Sr2CrReO6 (Fm-3m): calculated and measured properties

### Bulk modulus
| source | value | notes |
|---|---|---|
| r²SCAN+U | 187 GPa | calculated |
| DFT-r2SCAN | 188 GPa | calculated |
| measured | 170 GPa | powder, 295 K, energy-dispersive synchrotron XRD in a diamond anvil cell |

### Lattice constant a
| source | value | notes |
|---|---|---|
| PBE+U | 7.925 Å | calculated |
| measured | 7.815 Å | powder, X-ray diffraction |